{"compound": "cubic MgAl2", "space_group": "Fd-3m, No. 227", "method": "anisotropic Eliashberg theory in PBEsol", "superconducting temperature by anisotropic Eliashberg theory [K]": 1.0}
{"compound": "MnP-type NiSi", "space_group": "Pnma", "method": "DFT-PBEsol", "phonon-limited resistivity at 300 K along the best direction [μΩ cm]": 8.58, "ratio of the highest to the lowest resistivity by direction": 1.06, "phonon-limited resistivity at 77 K by Ziman's formula [μΩ cm]": 0.99, "rise of the phonon-limited resistivity with temperature at 300 K [% per K]": 0.39, "Drude lifetime of the electrons at 300 K [fs]": 19.4, "plasma energy in PBEsol [eV]": 5.35, "measured": "plasma energy 3.8 eV (Drude fit to optical constants)"}
{"compound": "trigonal Ca2YH2F5", "space_group": "P3m1, No. 156", "method": "DFT-r2SCAN", "highest zone-centre line's slope with pressure [cm⁻¹ per GPa]": 11.28, "highest zone-centre line's Grüneisen parameter": 0.83, "slope with pressure of the highest Raman-active line [cm⁻¹ per GPa]": 11.28, "least Grüneisen parameter of a zone-centre line above 50 cm⁻¹": 0.70, "bulk modulus under hydrostatic pressure [GPa]": 92, "highest vibration at Γ, without the longitudinal shift [cm⁻¹]": 1251}
{"compound": "clinopyroxene MgGeO3", "method": "DFT-r2SCAN", "energy of formation [eV per atom]": -2.35, "measured": "MgGeO3 (phase not stated): formation enthalpy -1208.3 kJ/mol (298 K)"}
{"compound": "monoclinic ZrCl4", "space_group": "C2/m, No. 12", "method": "r2SCAN+D4", "density [g/cm³]": 2.94, "measured": "ZrCl4 (monoclinic, P2/c): density 2.8 g/cm³"}
{"compound": "Ag3SbI6", "space_group": "R3", "method": "r2SCAN+rVV10", "energy of formation [eV per atom]": -0.27}
{"compound": "cubic Cs3CoF6", "space_group": "Fm-3m, No. 225", "method": "r2SCAN+U", "volume [Å³ per atom]": 20.9}
{"compound": "tetragonal LaOsIrSi2", "space_group": "I-4m2, No. 119", "method": "r2SCAN+rVV10", "net moment [μB per atom]": 0.00}
{"compound": "tetragonal CeThO4", "space_group": "I4_1/amd, No. 141", "method": "DFT-r2SCAN", "energy of formation [eV per atom]": -3.95}
{"compound": "rhombohedral Ba2Rh3Pt", "space_group": "R-3m, No. 166", "method": "r2SCAN+rVV10", "density [g/cm³]": 10.72, "energy above competing phases [meV/atom]": -8, "cohesive energy [eV/atom]": 5.05, "states at Fermi level [per eV per atom]": 0.78}
{"compound": "monoclinic Ga2NbSbO8", "space_group": "P2, No. 3", "method": "DFT-HSE06", "calculated least direct gap [eV]": 4.72}
{"compound": "NaCa4B3O9", "space_group": "C2", "method": "a learned potential, harmonic, on a structure that the potential relaxed and DFT didn't", "lowest optical phonon at Γ (negative if imaginary) by a learned potential [cm⁻¹]": 48, "highest phonon at Γ without the LO shift by a learned potential [cm⁻¹]": 1343, "lowest phonon among the waves that double the cell (negative if imaginary) by a learned potential [cm⁻¹]": -5, "most imaginary phonon (negative, or 0 if there is none) by a learned potential [cm⁻¹]": -21, "top of the phonon spectrum by a learned potential [cm⁻¹]": 1450}
{"compound": "Cs4MgBr6", "space_group": "P4/mnc", "method": "DFT-r2SCAN", "net moment [μB per atom]": 0.00}
{"compound": "hexagonal Re2Os5C", "space_group": "P-6m2, No. 187", "method": "DFT-r2SCAN", "energy of formation [eV per atom]": -0.01}
{"compound": "cubic Yb4Pd7Ge6", "space_group": "Im-3m, No. 229", "method": "DFT-r2SCAN", "remark": "the magnetic order is undecided", "largest atomic moment [μB]": 0.24, "magnetisation [T]": 0.04, "size of the spin polarisation at Fermi level [%]": 65, "lead of parallel spins over the best other order [meV per magnetic atom]": 0.0}
{"compound": "orthorhombic CsOH", "space_group": "Pnma, No. 62", "method": "DFT-r2SCAN", "volume [Å³ per atom]": 18.6}